DFT results

With HSE06 hybrid DFT, we obtain for Al5Ga3N8 [No. 21] (-0.75% uniaxial deformation along [100]) an electron effective mass of 0.33 m0.

Calculations on TaNbO [No. 99] with MS2 yield an electronic density of states near the Fermi level (within about 0.2 eV) of 0.581 states/eV per atom.

With DFT-LDA, we obtain for KV2Br6 [P-31m] (no spin) an electronic density of states near the Fermi level (within about 0.4 eV) of 1.315 states/eV per atom.

Calculations on Au3Cu [No. 59] with MACE-MPA-0 (machine-learned potential) yield a bulk modulus B of 137 GPa.

Calculations on Ti3Cu4 [I4/mmm] (+1.5% uniaxial strain along [110]) with EAM (force field) yield a V/N of 14.5 A^3/atom. In the lab, unstrained Ti3Cu4 (I4/mmm) shows a volume of 13.86 Å³/atom (diffraction).

With optB88-vdW, we obtain for GeC [No. 160] (remark: doubtful: it includes the strain energy of another functional's geometry) a formation enthalpy of 0.37 eV/atom.

Calculations on Ta3Ir2 [No. 123] with r2SCAN meta-GGA yield a formation enthalpy of -0.50 eV/atom.

Calculations on Mg2ZnSb2 [No. 156] with DFT (PBEsol) yield a V/N of 24.3 A^3/atom.

Calculations on Cu3Ag [No. 194] with r2SCAN meta-GGA yield a calculated E_gap of 0.00 eV.

With CHGNet 0.3.0 (machine-learned potential), we obtain for MnTeS2 [R-3m] (-2% biaxial strain in the (0001) plane) a V/N of 19.0 A^3/atom.

With HSE06 hybrid DFT, we obtain for GaAl4AsSb4 [No. 44] a calculated smallest valence-to-conduction band gap at the same k-point of 1.322 eV.

Calculations on Be4Zn2Se5Te [No. 156] (biaxial ε∥ = +1%, (0001) plane) with PBEsol0 yield a calculated E_gap of 3.47 eV.

Calculations on In4Ga2Te3Se3 [No. 156] (under an applied pressure of 2 GPa) with r²SCAN+D3(BJ) yield a V/N of 28.9 A^3/atom.

With DFT-LDA, we obtain for brookite TiO2 an orientationally averaged effective hole mass (harmonic average) of 1.446 m0. Experiment gives TiO2 (anatase, I41/amd) a hole mass of 0.8 m_e.

With PET-OMat-S (machine-learned potential), we obtain for LaMnSbO6 [P312] (+2% biaxial strain in the (0001) plane) an E(ε) − E(0) of 8.609 meV/atom and an average in-plane stress (tensile positive) of 4.986 GPa.

Calculations on Na4Cu2PSb [No. 38] with DFT (PBEsol) yield an orientationally averaged effective hole mass (harmonic average) of 0.471 m0, a Voigt–Reuss–Hill shear modulus of 17.12 GPa, a Young's modulus E in the Hill approximation of 43.48 GPa, a ν (Hill average) of 0.270 and a polycrystalline longitudinal sound velocity of 3.904 km/s.

Calculations on CuAlS2 [No. 166] with DFT (PBEsol) yield an orientationally averaged effective hole mass (harmonic average) of 0.693 m0. In the lab, CuAlS2 (I-42d) shows a hole mass of 1.1 m_e (single crystal, heavy holes, topmost valence band V1, from exciton translation mass 1.0-1.3, exciton reflectivity analysis).

With PET-OMat-S (machine-learned potential), we obtain for Ta3W [No. 71] a Voigt–Reuss–Hill shear modulus of 55.70 GPa, a Young's modulus E in the Hill approximation of 153.3 GPa, a ν (Hill average) of 0.376, a polycrystalline longitudinal sound velocity of 4.053 km/s, a vt (polycrystal) of 1.807 km/s and a Debye characteristic temperature from elastic data of 233.0 K.

Calculations on zinc-blende BeSe [F-43m] (-1% biaxial strain in the (111) plane) with r2SCAN meta-GGA yield a V/N of 17.0 A^3/atom.

With SevenNet-l3i5 (machine-learned potential), we obtain for W5Mo4Fe [P4/mmm] an elastic modulus C44 of 59.67 GPa, a ν (Hill average) of 0.390, a polycrystalline longitudinal sound velocity of 4.879 km/s, a vt (polycrystal) of 2.074 km/s and a Debye characteristic temperature from elastic data of 280.0 K.

Calculations on PtCo5Al6 [No. 65] with r2SCAN meta-GGA yield an electronic density of states near the Fermi level (within about 0.4 eV) of 0.378 states/eV per atom, a spin polarization near the Fermi level of 39.03 % and a largest single-site spin moment (m_max) of 0.735 μ_B.

With PET-MAD-S 1.6+D3(BJ) (machine-learned potential), we obtain for CsNa2PSe4 [No. 121] an elastic modulus C44 of 5.11 GPa, a ν (Hill average) of 0.334, a polycrystalline longitudinal sound velocity of 3.101 km/s, a vt (polycrystal) of 1.548 km/s and a Debye characteristic temperature from elastic data of 166.2 K.

With evGW0@PBEsol, we obtain for Mg2AuAlTe4 [I-42m] a calculated E_gap of 2.21 eV.

Calculations on SrHgGeSe4 [No. 40] with r²SCAN+D3(BJ) yield an orientationally averaged effective hole mass (harmonic average) of 0.595 m0.

With HSE06 hybrid DFT, we obtain for Ir2BC3 [No. 42] a wavenumber of the lowest-lying optical phonon at the Brillouin zone centre (negative if imaginary) of 87.55 1/cm.

With HSE06 hybrid DFT, we obtain for AgAlHfSe4 [I-4] a calculated smallest valence-to-conduction band gap at the same k-point of 3.040 eV and an orientationally averaged effective hole mass (harmonic average) of 1.192 m0.

Calculations on Na3AlF6 [No. 139] (under an applied pressure of 15 GPa) with MS-PBEl yield a V/N of 11.9 A^3/atom. Experimentally, Na3AlF6 (P21/c) at ambient pressure has a volume of 11.75 Å³/atom (diffraction).

Calculations on C16H6Cl2N4 [No. 14] with r²SCAN+D3(BJ) yield a wavenumber of the lowest-lying optical phonon at the Brillouin zone centre (negative if imaginary) of 16.88 1/cm.

Calculations on HfGe3 [No. 63] with r2SCAN meta-GGA yield a formation enthalpy of -0.25 eV/atom.

With r2SCAN meta-GGA, we obtain for rhombohedral AgBiSe2 [R-3m] (at 3 GPa) a V/N of 23.8 A^3/atom. When AgBiSe2 (R-3m) at ambient pressure is measured, the volume is 24.77 Å³/atom (diffraction).

With LDA (VWN), we obtain for ZnAl2O4 [No. 63] a calculated E_gap of 3.56 eV.

Calculations on Cs2KHTe2O8 [No. 12] with r2SCAN meta-GGA (remark: doubtful) yield an orientationally averaged effective hole mass (harmonic average) of 7.426 m0.